PET-OMAD-S (machine-learned potential) gives ordered AgGa₁.₅Al₁.₅ (R32, #155) an elastic tensor component C44 of 16.16 GPa, a Poisson's ratio (Hill) of 0.411, an aggregate compressional wave velocity V_P of 3.812 km s⁻¹, a transverse acoustic velocity v_T in polycrystalline form of 1.484 km s⁻¹ and an elastic-constant Debye temperature T_D of 195.2 K.

GGA-PBEsol predicts that ordered KSrAs₀.₅P₀.₅ (P4̄m2, #115) has an effective mass of electrons of 0.21 m₀.

SevenNet-l3i5 (machine-learned potential) gives VIr₃ (Pm3̄m, #221) (+3% uniaxial strain along [001]) (remark: without LO-TO splitting) an ω_max(Γ) of 169 cm^-1.

SevenNet-0 (machine-learned potential) gives LaZrPd₂Sb₂ (P3̄m1, #164) a Voigt–Reuss–Hill shear modulus of 22.22 GPa, a Young's modulus (Voigt–Reuss–Hill average) of 61.80 GPa, an elastic tensor component C11 of 154.5 GPa, an elastic tensor component C12 of 96.56 GPa, an elastic tensor component C13 of 74.64 GPa and an elastic tensor component C33 of 94.49 GPa.

PET-OMat-S (machine-learned potential) predicts that L12 MnNi3 (Pm-3m) (remark: without LO-TO splitting) has an ω_max(Γ) of 287 cm^-1.

PET-OMat-S (machine-learned potential) gives MgSn5Te6 (C2/m) a frequency of the lowest Γ-point optical mode (negative values denote imaginary frequencies) of 18.65 cm^-1.

Experiment gives unstrained SiC (2H, P63mc) a refractive index of 2.6686 (at 500 nm). G0W0+BSE gives 2H-SiC (P6₃mc, #186) (+2.4% uniaxial strain along [1-100]) a real part of the complex refractive index at 589 nm with excitonic effects of 2.733.

Experiment gives GaAl2N3 (alloy, P63mc) a refractive index of 2.174 (film, in the basal plane, prism coupling at 632.8 nm). GGA-PBEsol predicts that GaAl2N3 (Imm2) (+1.5% uniaxial strain along [001], other dimensions held) has a frequency of the lowest Γ-point optical mode (negative values denote imaginary frequencies) of 208.4 cm^-1, a mean electronic dielectric constant ε_∞ of 5.029 and a direction-averaged n(0) of 2.243.

GLLB-SC predicts that ordered Sc₀.₂₅Al₀.₇₅N (P3m1, #156) (-3% biaxial strain in the (0001) plane) has a calculated lowest direct bandgap of 5.129 eV.

PBEsol+U predicts that ordered Mg₀.₅Zn₀.₅S (P3m1, #156) (+2% uniaxial strain along [1-100]) has a calculated band gap E_g of 2.55 eV.

HSE06 gives VNi₅ (C2/m, #12) (+0.5% uniaxial strain along [001]) a volume of 10.7 Å³ per atom.

rev-vdW-DF2 gives FeB-type TiSi (Pnma, #62) an average DOS within approximately ±0.2 eV of the Fermi level of 0.306 states/eV per atom.

r2SCAN+D4 predicts that Bi₃SbTe₄S₂ (Pm, #6) (remark: doubtful: it includes the strain energy of another functional's geometry) has a ΔE_f of -0.32 eV per atom.

B3LYP predicts that Ga₂AlB₂P₅ (Cm, #8) (on the lattice of Ga2AlB2As5) has a calculated lowest direct bandgap of 2.360 eV.

LDA gives ordered ZnS₀.₅Te₀.₅ (P3m1, #156) (+1.5% uniaxial strain along [0001]) an elastic strain energy of 1.706 meV/atom and a uniaxial stress σ (positive in tension) of 1.545 GPa.

rVV10 gives HfSnPt₂Se₈ (P2/m, #10) (-2.4% uniaxial strain along [100]) a frequency of the lowest Γ-point optical mode (negative values denote imaginary frequencies) of -68.10 cm^-1.